First-principles data

MgV2O2F8, neutral F vacancy (site 2 of 3) in a sheet, 26-atom cell | r²SCAN (remark: doubtful) | EA: 6.6 eV
AgCd₂GaS₄(1 0 0) in I4̄2m, slab thickness = 5.7 Å | r²SCAN | EA: 4.5 eV
Al2PAs in Pmn21, (100) surface, 3.9 Å film | PBEsol | EA: 3.8 eV
monoclinic CsSnCl3 in P21/c, (001) surface, 7.7 Å film | LDA | EA: 3.4 eV; vs expt.: CsSnCl3 (Pm-3m): electron affinity 3.47 eV (film, IPES aligned with DFT DOS)
Rb2Au2SeTe in Amm2, (010) surface, 10.5 Å film | LDA (remark: doubtful: the cells may differ in a second way, such as a distortion that only some of them made, so their differences needn't come from the stated change) | EA: 2.8 eV
CdO₂Sn(1 1 0) in P2₁/m, slab thickness = 8.3 Å | PBEsol | EA: 3.7 eV
MoSeTe₃W, 2D sheet | rMS-RPBEl (remark: doubtful) | EA: 3.8 eV
Ta2Cr2O11 in R-3m, sheet, 2 layers | N12-SX | EA: 6.2 eV
Ba₂Li₂PSb(112̄0) in P6̄m2, slab thickness = 4.7 Å | HSE06 | EA: 1.7 eV
Ba₂O₆SbTb(1 1 0) in Fm3̄m, slab thickness = 6.0 Å | HSEsol | EA: 2.7 eV
Cd₂HgSe₂Te(0 1 0) in Imm2, slab thickness = 11.1 Å | HSE12+SOC | EA: 4.2 eV
Pd2GeO6, neutral O vacancy (next to 1 Ge and 2 Pd) in a sheet, 27-atom cell | PBEsol (remark: doubtful) | EA: 6.4 eV
GeSi3 in I-42d, (110) surface, 3.9 Å film, hydrogen-capped | r²SCAN | EA: 2.8 eV
Cs2VOF5 in I4mm, (100) surface, 6.2 Å film | HSE06 | EA: 4.0 eV
Cs₂NiRh₂S₄(1 1 0) in Fmmm, slab thickness = 5.1 Å | r²SCAN (remark: doubtful) | EA: 3.0 eV
I₆Li₂Te, 2D sheet | r²SCAN | EA: 4.2 eV